Q: What does r2SCAN give for HfPdAs in Pnma, orthorhombic?
A: The E$_{f}$ is -0.84 eV atom⁻¹.

Task: estimate the r2SCAN result for Rh$_{2}$F$_{13}$ in P$\bar{1}$, triclinic.
Answer: density 3.51 g cm⁻³, E$_{hull}$ (compound itself excluded from the hull) 52 meV atom⁻¹ and energy of cohesion 2.77 eV atom⁻¹

Q: What does r2SCAN give for SrCa$_{2}$As$_{2}$ in P$\bar{3}$m1, trigonal?
A: The total magnetic moment per atom is 0.00 μ_B/atom.

Q: What does r2SCAN give for LiFe(PO4)F in P-1?
A: The E$_{f}$ is -2.38 eV atom⁻¹.

Task: estimate the r2SCAN result for Rb2NaMoF6 in Fm-3m.
Answer: total magnetic moment per atom 0.00 μ_B/atom

Q: What does r2SCAN give for ScNbIn2 in P4/mmm?
A: The shear modulus is 54 GPa and the Young's modulus is 138 GPa.

Q: What does r2SCAN+rVV10 give for NaInTe$_{2}$ in I$\bar{4}$2d, tetragonal?
A: The E$_{f}$ is -0.71 eV atom⁻¹.

Task: estimate the r2SCAN result for Hf$_{3}$VNi$_{2}$Si$_{4}$ in Cm, monoclinic.
Answer: shear modulus 87 GPa and Young's modulus 221 GPa

Q: What does r2SCAN give for CaMg$_{2}$(SO$_{4}$)$_{3}$ in P6$_{3}$/m, hexagonal?
A: The E$_{f}$ is -2.21 eV atom⁻¹.

Q: What does r2SCAN give for AgCdAs in Pnma, orthorhombic?
A: The gravimetric O$_{2}$ uptake in the first step is 8.1 %.

Task: estimate the r2SCAN result for PaNiPt$_{2}$ in Cmcm, orthorhombic.
Answer: E$_{f}$ -0.88 eV atom⁻¹

Q: What does r2SCAN+rVV10 give for BaTe$_{2}$O$_{6}$ in Cmcm, orthorhombic?
A: The density is 6.23 g cm⁻³ and the energy of cohesion is 4.46 eV atom⁻¹.

Q: What does r2SCAN+U give for FeTi$_{2}$VO$_{7}$ in Cc, monoclinic?
A: The V/N is 10.2 Å³ per atom.

Q: What does r2SCAN+rVV10 give for LaNiSb in P6$_{3}$/mmc, hexagonal?
A: The V/N is 23.5 Å³ per atom.

Q: What does r2SCAN+U+rVV10 give for LaMnO3 in Pnma?
A: The E$_{f}$ is -3.03 eV atom⁻¹.
In experiments on it, the formation enthalpy is -2.954 eV/atom (298.15 K, experimental standard enthalpy).

Q: What does r2SCAN give for SrCaTiO$_{4}$ in Aem2, orthorhombic?
A: The total magnetic moment per atom is 0.00 μ_B/atom.